First-principles data

| crystal | space group | system | theory | remark | result | experimental value |
|---|---|---|---|---|---|---|
| MgSc₂SnO₆ | - | (101̄0) thin film, ~9 Å thick, indexed on the ordered crystal's axes | HISS | - | CBM depth below vacuum 3.50 eV | - |
| Ni₆CoPt | P6̄m2 | - | hybrid DFT (HSE06) | doubtful: the cell isn't fully relaxed | average volume per atom 12.2 Å^3/atom | - |
| (112̄0)-oriented SrCuGe surface | P6̄m2 | film 12.5 angstroms in thickness | DFT-PBEsol | - | WF 3.56 eV | - |
| (100)-oriented CaZn₂GaAl surface | I4̄m2 | film 8.1 angstroms in thickness | DFT (r2SCAN) | doubtful | WF 3.90 eV | - |
| SnSi₂Ge₃ | P6₃mc | neutral vacant germanium site (Va_Ge) (next to 4 Si), 36 atoms/cell | TPSS | doubtful | net magnetic moment of the simulation cell (spin only) 0.250 μB; largest local spin magnetic moment μ_spin 0.059 μB | - |
| In₃P₂Sb | P2₁ | substitutional germanium impurity at the antimony site (Ge_Sb), on 1 of 4 sublattice sites | DFT-PBEsol | - | unit cell dimension a 4.163 Å; lattice parameter b 7.062 Å; c-axis lattice parameter 11.46 Å; mean dopant–neighbour distance over the 4 closest atoms 2.626 Å; relative change in volume per atom -2.123 % | - |
| HfSe5 | Cmcm | neutral Hf vacancy, 36-atom cell | B3LYP | doubtful: the moment doesn't fit the electron count, so bands are partly filled on this k-mesh | calculated largest eigenvalue gap in the neighborhood of the Fermi level 0.428 eV; calculated highest occupied to lowest unoccupied eigenvalue gap 0.000 eV; net magnetic moment of the simulation cell (spin only) 1 μB; largest local spin magnetic moment μ_spin 0.194 μB | - |
| Ba₇Sb₄O | C2/m | neutral vacant barium site (Va_Ba) (site 4 of 4), 36 atoms/cell | DFT-PBEsol | - | net magnetic moment of the simulation cell (spin only) 2 μB; largest local spin magnetic moment μ_spin 0.198 μB | - |
| (100)-oriented Ni₇Al surface | I4/mmm | film 8.7 angstroms in thickness | DFT (r2SCAN) | - | WF 4.81 eV | - |
| KHI2 | I4/mcm | - | hybrid DFT (HSE06) | - | c44 3.13 GPa; Poisson's ratio (Voigt–Reuss–Hill average) 0.278; polycrystalline longitudinal sound velocity 2.144 km/s; isotropic aggregate VS 1.190 km/s; elastic Debye temperature θD 119.3 K | - |
| (001)-oriented CaNi₄Si₂ surface | P4₂/mnm | film 9.0 angstroms in thickness | SCAN+rVV10 | doubtful: it includes the strain energy of another functional's geometry | surface formation energy 2.21 J m⁻² | - |
| V3Se4 | C2/m | - | DFT (r2SCAN) | not the ground state; doubtful: it relaxed to a cell whose proportions differ from the given one's by over 8% | average volume per atom 19.7 Å^3/atom | volume = 18.24 Å³/atom (diffraction) |
| (101̄0)-oriented LuCuIn surface | P6̄2m | film 12.6 angstroms in thickness | DFT-PBEsol | doubtful | electronic density of states near the Fermi level (within about 0.2 eV) 0.601 states/eV per atom | - |
| V₅W₂Cr | I4/mmm | - | DFT-PBEsol | - | electronic density of states near the Fermi level (within about 0.4 eV) 1.105 states/eV per atom | - |
| L21 CrCo₂Ge | - | - | DFT (r2SCAN) | - | electronic density of states near the Fermi level (within about 0.2 eV) 0.472 states/eV per atom; average vF 2.779 10⁵ m/s; spin polarization near EF 95.92 %; largest local spin magnetic moment μ_spin 2.287 μB | - |
| ZnCrAlS4 | Imma | - | DFT-PBEsol | - | largest local spin magnetic moment μ_spin 2.727 μB | - |
| BaSrS2O8 | P-3m1 | Cl substituting for O (1-fold site), 1 in 24 | DFT (r2SCAN) | - | calculated largest eigenvalue gap in the neighborhood of the Fermi level 2.595 eV | - |
| Sc₄Rh₂PdZn | R3̄m | neutral vacant zinc site (Va_Zn), 32 atoms/cell | DFT (r2SCAN) | - | electronic density of states near the Fermi level (within about 0.4 eV) 0.559 states/eV per atom | - |
| YRuIn₃ | Pm3̄m | neutral vacant yttrium site (Va_Y), relative to the pure elements, supercell of 30 atoms | r2SCAN+SOC | doubtful: it includes the strain energy of another functional's geometry | defect formation energy 2.01 eV | - |
| PtCuPS₂ | Cmc2₁ | substitutional gold impurity at the platinum site (Au_Pt), on 1 of 6 sublattice sites | DFT (r2SCAN) | - | unit cell dimension a 3.714 Å; lattice parameter b 15.73 Å; c-axis lattice parameter 5.766 Å; mean dopant–neighbour distance over the 6 closest atoms 2.499 Å; relative change in volume per atom 1.504 % | - |
| Cu₉ZnGa₂ | P4/mmm | neutral hydrogen interstitial (Hᵢ), relative to the pure elements, supercell of 48 atoms | DFT (r2SCAN) | - | defect formation energy 0.57 eV | - |
| V₅Mo | Cmmm | - | RPA@r2SCAN | - | formation energy per atom -0.05 eV atom⁻¹ | - |
| Mg2Ni3In | P63/mmc | (10-10) surface, 8.8 Å film | DFT-PBEsol | - | WF 3.91 eV | - |
| (101̄1)-oriented V₇Co₆ surface | R3̄m | film 11.9 angstroms in thickness | hybrid DFT (HSE06) | - | electronic density of states near the Fermi level (within about 0.2 eV) 0.800 states/eV per atom | - |